- CrN2W [P-62m]: DFT-PBE average DOS within approximately ±0.4 eV of the Fermi level 0.463 states/eV per atom, spin polarisation near the Fermi level 44.30 %, maximum local spin moment 1.835 Bohr magnetons
- Ba2O6SnZr [P4/mmm]: DFT-PBE calculated lowest direct bandgap 2.364 eV [observed: BaZr0.5Sn0.5O3 (alloy, Pm-3m): band gap 4.2 eV (UV-vis diffuse reflectance at room temperature)]
- hexagonal NiS, [1-100] axis strained uniaxially by -1%: SevenNet-l3i5 (machine-learned potential) cell volume per atom 13.3 Å^3/atom [observed: unstrained NiS (P63/mmc): volume 13.71 Å³/atom (300 K, diffraction)]
- GeIn4La3 [I4/mcm], biaxially strained by +0.75% in the (110) plane: DFT-PBEsol strain perpendicular to the (110) plane -1.028 %
- La3N3O4Ti2 [I-4m2], under 8 GPa: DFT-PBEsol cell volume per atom 12.5 Å^3/atom
- Cd2STe [P3m1], +4.5% biaxial strain in the (0001) plane, other dimensions held: MACE-MPA-0 (machine-learned potential) lowest zone-centre optic mode frequency (negative when imaginary) 35.95 1/cm
- Ag2La2O10Si3 [I4/mmm]: DFT-r2SCAN average electron effective mass 0.68 m_e
- Ti5Ge3 [P63/mcm], +2% biaxial strain in the (0001) plane: MACE-MPA-0 (machine-learned potential) cell volume per atom 16.8 Å^3/atom [observed: unstrained Ti5Ge3 (P63/mcm): volume 16.06 Å³/atom (diffraction)]
- Zn2Sn2P3As [C2], -1% biaxial strain in the (010) plane: DFT-PBE calculated energy gap 0.43 eV
- AlGaPSb [P3m1]: DFT-PBEsol lattice parameter a 4.088 angstrom, c 6.776 angstrom, volumetric mass density 4.224 g/cc, average nearest-neighbour interatomic distance 2.450 angstrom, shortest bond length from Sb to its first coordination sphere 2.588 angstrom, distance from Sb to its farthest first-shell neighbor 2.641 angstrom
- O9SeW2 [P4/mmm], under 4.5 GPa: PW91 (remark: doubtful) average DOS within approximately ±0.4 eV of the Fermi level 0.286 states/eV per atom
- Cl3Fe [Pm-3m]: SCAN maximum local spin moment 3.800 Bohr magnetons [observed: Cl3Fe (R-3): ordered moment 4.3 μB (for Fe, 4.2 K)]
- In4SSe3, two-dimensional (2D) nanosheet, +2.4% in-plane biaxial strain: DFT-r2SCAN strain-induced change in total energy 8.970 meV/atom, average in-plane stress σ2D (+ tensile, − compressive) 1.679 N/m, mh* (harmonic average over directions) 3.719 m_e
- PTa [P-6m2]: PW91 average DOS within approximately ±0.2 eV of the Fermi level 0.147 states/eV per atom
- GeSi3C3Sn [Pm], +0.75% uniaxial strain along [001]: DFT-r2SCAN calculated energy gap 0.00 eV
- Cd3SeTe2 [P-6m2]: HSE03 calculated energy gap 0.00 eV
- AlAs3BIn2Sb [Cm]: MACE-MPA-0 (machine-learned potential) cell volume per atom 25.4 Å^3/atom
- CGe2Pb2Sn [P3m1]: DFT (LDA) (remark: doubtful: it includes the strain energy of another functional's geometry) ΔHf 0.76 eV/atom
- BaS [P63/mmc], [1-100] axis strained uniaxially by +1.6%: DFT-PBE cell volume per atom 33.5 Å^3/atom [observed: unstrained BaS (Fm-3m): volume 32.58 Å³/atom (diffraction)]
- GaIn3N4 [P2/m]: DFT-PBEsol cell volume per atom 11.9 Å^3/atom
- N2TaZr [P-6m2]: DFT-PBE volumetric mass density 10.73 g/cc, average nearest-neighbour interatomic distance 2.254 angstrom, lattice parameter a 3.032 angstrom, c 5.839 angstrom, average of the 6 shortest interatomic distances from the Zr site 2.331 angstrom
- F6MnPt [R-3]: HSEsol (remark: not the ground state) calculated energy gap 2.12 eV
- NbWB2 [Amm2]: DFT-PBEsol cell volume per atom 10.7 Å^3/atom
- O4TiZr [P21/m], under 9 GPa: DFT-r2SCAN average electron effective mass 1.76 m_e
- PbSSnTe [R3m]: DFT (LDA) cell volume per atom 27.3 Å^3/atom
- trigonal LiNbO3: DFT-PBEsol lowest zone-centre optic mode frequency (negative when imaginary) 148.5 1/cm, relative permittivity εr (electronic contribution, averaged over directions) 5.483, directionally averaged long-wavelength refractive index 2.341, ne − no -0.036 [observed: electronic permittivity 4.5 (single crystal, at 1060 nm, square of refractive index at 1.06 um), refractive index 2.2 (average index), size of the birefringence 0.09 (single crystal, at 589 nm)]
- Al2As3BiGa2 [Pm]: DFT-PBE shortest bond length from Ga to its first coordination sphere 2.528 angstrom, distance from Ga to its farthest first-shell neighbor 2.686 angstrom
- Al2AsSb [P3m1]: DFT (LDA) (remark: doubtful: the gap is so narrow that the bands may be crossed or inverted) calculated energy gap 0.14 eV
- W3MoTe8 [P-6m2]: r²SCAN+rVV10 calculated energy gap 0.84 eV
- C15 MgZn2: DFT-PBEsol volumetric mass density 5.406 g/cc, average nearest-neighbour interatomic distance 2.711 angstrom, lattice parameter a 7.250 angstrom, average of the 16 shortest interatomic distances from the Mg site 3.039 angstrom [observed: MgZn2 (η', distorted Ni2In (B8_2) type, P21/m): density 4.34 g/cm³ (density from lattice constants, precipitate in Al-Zn-Mg alloy, electron diffraction)]
- C4NbTaTi2 [Pmmm], under 16 GPa: DFT-PBE cell volume per atom 10.5 Å^3/atom
- B2C3Cu6O3 [Pmm2]: DFT-PBE cell volume per atom 10.7 Å^3/atom